According to hybrid DFT (HSE06), NpCuPO in P4/nmm, No. 129 (uniaxial [001] strain of +0.8%) has an electronic density of states near the Fermi level (within about 0.2 eV) of 0.108 states/eV per atom, a spin polarization P close to the Fermi level of 78.77 % and a maximum atom-resolved spin moment of 2.669 μ_B.
According to OFR2, BaZnCu₂P₂ in P3̄m1, No. 164 has a formation energy from the elements of -0.47 eV atom⁻¹.
According to hybrid DFT (HSE06), Pb₃SiO in Pm3̄m, No. 221 has a volume of 24.2 Å³ per atom.
According to DFT (PBEsol), BeAs2 in C2/c (-1.6% biaxial strain in the (001) plane) has a volume of 18.4 Å³ per atom.
At the HSE06+D3(BJ) level, copper(III) fluoride (CuF₃) in C2/m, No. 12 (+1.5% [010]/[001] shear strain) shows a calculated VBM–CBM gap of 3.24 eV.
At the DFT (r2SCAN) level, Ti₄SnC₂Se in P6̄m2, No. 187 (under 10 GPa pressure) shows a volume of 13.4 Å³ per atom.
At the DFT (r2SCAN) level, TiZrNiSi3 in Amm2 shows a calculated VBM–CBM gap of 0.00 eV.
At the DFT (r2SCAN) level, SrPbTeO6 in P312 shows a mh* (harmonic average over directions) of 4.538 mₑ, a shear modulus (VRH average) of 41.30 GPa, an E_VRH of 107.6 GPa, an elastic stiffness c11 of 199.5 GPa and an elastic stiffness c12 of 105.9 GPa.
At the mBJ level, SrCaGeO₄ in Cmcm, No. 63 (remark: doubtful) shows a mh* (harmonic average over directions) of 1.657 mₑ.
At the DFT (PBEsol) level, A15 V₃Ge (uniaxial [110] strain of +1%) shows a volume of 13.0 Å³ per atom. Experimentally, unstrained V3Ge (Pm-3n) has a volume of 13.61 Å³/atom (diffraction).
At the MACE-MPA-0 (machine-learned potential) level, Sc2VNiO6 in P21/c shows a volume of 10.5 Å³ per atom.
At the PBE0 level, BaCdBiF in P4/nmm, No. 129 shows a calculated VBM–CBM gap of 1.55 eV.
At the DFT (r2SCAN) level, a sheet of Zr3TeSeS4 shows a mean nearest-neighbour distance of 2.619 Å, a thickness d from the bottommost to the topmost atom of 3.478 Å, a lattice parameter a of 6.524 Å, a length of lattice vector b of 11.28 Å and an average nearest-neighbor distance at the 6-coordinate Zr site of 2.649 Å.
At the rSCAN level, Ti₂MoRh in Fm3̄m, No. 225 shows an electronic density of states near the Fermi level (within about 0.4 eV) of 0.782 states/eV per atom.
At the DFT (PBEsol) level, Sc2HfNiCu2Al3 in Amm2 (+3.6% biaxial strain in the (001) plane, other dimensions held) shows an electronic density of states near the Fermi level (within about 0.2 eV) of 0.638 states/eV per atom, a total energy per atom referenced to zero strain of 30.97 meV per atom and an average in-plane stress (tensile positive) of 8.082 GPa.
At the DFT (PBEsol) level, Fe₁₄CoNi in I4/mmm, No. 139 (+2% biaxial strain in (001), no Poisson relaxation) shows an electronic density of states near the Fermi level (within about 0.4 eV) of 0.896 states/eV per atom, a spin polarization P close to the Fermi level of -0.78 %, a maximum atom-resolved spin moment of 2.503 μ_B and an average in-plane stress (tensile positive) of 7.648 GPa.
At the GLLB-SC level, ordered In₀.₁Ga₀.₁Al₀.₈As₀.₄P₀.₆ in Pm, No. 6 (-0.75% (001) biaxial strain) shows a mh* (harmonic average over directions) of 0.333 mₑ.
According to hybrid DFT (HSE06), Ba₃SiO in Pm3̄m, No. 221 has a formation energy from the elements of -1.26 eV atom⁻¹.
At the DFT-LDA level, In₇Te in Fm3̄m, No. 225 (uniaxial [111] strain of +1.6%) shows a calculated VBM–CBM gap of 0.00 eV.
At the r2SCAN+D3(BJ) level, Bi2SSe2 in C2/m (at 0.5 GPa) shows a me* of 0.22 mₑ.
According to SCAN, Pd₂Ni₂Al in I4/mmm, No. 139 (remark: doubtful: it includes the strain energy of another functional's geometry) has a formation energy from the elements of -0.44 eV atom⁻¹.
At the DFT (r2SCAN) level, AgCu₂In₅ in Cm, No. 8 (-2.4% (001) biaxial strain) shows a volume of 20.5 Å³ per atom.
According to MACE-MPA-0 (machine-learned potential), HgCuO in P21/m has a volume of 18.1 Å³ per atom.
At the MACE-MPA-0 (machine-learned potential) level, FeCo₂Ge₄ in C2/m, No. 12 (+2.4% (001) biaxial strain) shows a total energy per atom referenced to zero strain of 7.740 meV per atom and an average in-plane stress (tensile positive) of 3.382 GPa.
According to DFT (r2SCAN), B₄NP₂As in Pmm2, No. 25 has a formation energy from the elements of -0.19 eV atom⁻¹.
According to MACE-MPA-0 (machine-learned potential), K₂AgAsSeS₃ in Cm, No. 8 has a lowest zone-center optical phonon frequency (negative if imaginary) of 43.12 1/cm.
At the PET-OMat-S (machine-learned potential) level, Ti₃Ru in Fm3̄m, No. 225 shows a volume of 15.6 Å³ per atom.
At the DFT (PBEsol) level, La₅V₂O₁₂ in C2/m, No. 12 (AFM stacking of FM (110) layers) shows a total magnetic moment per atom of 0.05 Bohr magnetons per atom.
At the hybrid DFT (HSE06) level, SrAuS2 in C2/m shows a calculated VBM–CBM gap of 1.56 eV.
According to SevenNet-0 (machine-learned potential), ordered HfSn₀.₅Ge₀.₅O₄ in Imm2, No. 44 has a total energy with respect to the Immm-ordered phase of 27.41 meV per atom.
At the DFT-LDA level, PtPdGeSi in P4mm (remark: without LO-TO splitting) shows a maximum zone-center phonon frequency (no LO-TO splitting) of 339 1/cm.
At the DFT (PBEsol) level, Cd₃In in Pm3̄m, No. 221 (+0.8% (001) biaxial strain) shows an electronic density of states near the Fermi level (within about 0.2 eV) of 0.339 states/eV per atom, a ⟨vF⟩ of 14.29 10⁵ m/s and an average in-plane stress (tensile positive) of 0.570 GPa.